Calculated properties

## LiAg2Al (Fm-3m)
PBE+D3 results
volume: 15.2 Å³/atom
measured: volume 15.74 Å³/atom (diffraction)

## BiGaSe2Te (R3m)
r2SCAN+rVV10 results
volume: 27.5 Å³/atom

## KOsCa2O6 (Fm-3m)
rVV10 results
volume: 15.1 Å³/atom

## Na6NAs (P-6m2)
PET-OMat-S (machine-learned potential) results
volume: 21.5 Å³/atom

## indium monotelluride (I4/mcm)
DFT-PBEsol results
volume: 30.4 Å³/atom
measured: InTe (Fm-3m): volume 29.22 Å³/atom (diffraction)

## WRu3O8 (P2/m), +1.5% biaxial strain in the (001) plane
DFT-PBEsol results
volume: 10.6 Å³/atom

## LaCo2B2 (I4/mmm), -0.8% biaxial strain in the (001) plane
DFT (r2SCAN) results
volume: 13.0 Å³/atom

## TiWO5 (Pmn21), ε_biax = +1% in the (010) plane
DFT-PBEsol results
volume: 13.2 Å³/atom

## SnSi9C2 (Cm), -3% strain applied along the [010] axis
DFT-PBEsol results
volume: 16.9 Å³/atom

## ZrTiVN3 (P3m1), -1.6% strain applied along the [1-100] axis
PET-OMAD-S (machine-learned potential) results
volume: 9.8 Å³/atom

## GeZr4O10 (I4/mmm), P = 4 GPa
r2SCAN+rVV10 results
volume: 10.4 Å³/atom

## Ta8Nb2Ge5 (C2/m)
r2SCAN+rVV10 results
volume: 18.0 Å³/atom

## Zr2TiSiO8 (Cmmm), -3% strain applied along the [100] axis
MACE-MPA-0 (machine-learned potential) results
volume: 11.1 Å³/atom

## Tl2CdGeTe4 (I-42m), -1% uniaxial strain along [001]
DFT-PBEsol results
volume: 30.1 Å³/atom
measured: unstrained Tl2CdGeTe4 (I-42m): volume 31.08 Å³/atom (175 K, diffraction)

## HfZrTi2Si4 (Pmmm), P = 20 GPa
PET-OMat-S (machine-learned potential) results
volume: 14.3 Å³/atom

## AlIn3N2As2 (Pm), -1.5% uniaxial strain along [100]
DFT-PBEsol results
volume: 18.8 Å³/atom

## GeZnSnO4 (Pmma)
MACE-MPA-0 (machine-learned potential) results
volume: 13.5 Å³/atom

## NaCl-type strontium selenide, +2.4% strain applied along the [001] axis
SevenNet-0 (machine-learned potential) results
volume: 31.8 Å³/atom
measured: unstrained SrSe (Fm-3m): volume 30.23 Å³/atom (diffraction)

## Cu2InAlO4 (C2/m), +1% biaxial strain in the (010) plane
PET-OMat-S (machine-learned potential) results
volume: 12.3 Å³/atom

## Li6SbPTe8 (Amm2)
PET-OMat-S (machine-learned potential) results
volume: 28.1 Å³/atom

## RuSn2 (I4/mcm)
PET-MAD-S 1.6 (machine-learned potential) results
volume: 19.5 Å³/atom
measured: volume 19.37 Å³/atom (diffraction)

## VPO5 (P4/nmm)
PET-OMat-S+D3(BJ) (machine-learned potential) results
volume: 11.8 Å³/atom
measured: VPO5 (Pnma): volume 11.87 Å³/atom (diffraction)

## Tb3FeGaS7 (P63)
DFT-PBE results
volume: 20.6 Å³/atom
measured: volume 20.47 Å³/atom (173 K, diffraction)

## Mn6FeNi (Pm-3)
DFT-PBE results
remark: doubtful
volume: 10.7 Å³/atom